DFT results

Task: estimate the PBEsol result for orthorhombic TlPbI$_3$ (Cmcm, no. 63).
Answer: volume 39.7 Å³/atom
In experiments on it, the volume is 40.81 Å³/atom (diffraction).

Q: What does LDA give for triclinic In$_2$Al$_3$ (P$\bar{1}$, no. 2)?
A: The computed band gap is 0.00 eV.

Q: What does optB88-vdW give for a (101)-cut slab of BaCu$_2$As$_2$ (about 8 Å thick (on the ordered crystal's own axes), with Bi for the outermost As)?
A: The work function is 4.58 eV.

Q: What does HSE06@PBE give for orthorhombic WMoSe$_4$ (Pmmn, no. 59)?
A: The computed widest gap near the Fermi level is 1.320 eV and the computed gap between filled and empty levels is 1.320 eV.
Measurements on Mo0.5W0.5Se2 (monolayer, P63/mmc) find an optical gap of 1.65 eV (monolayer, 12 K, photoluminescence).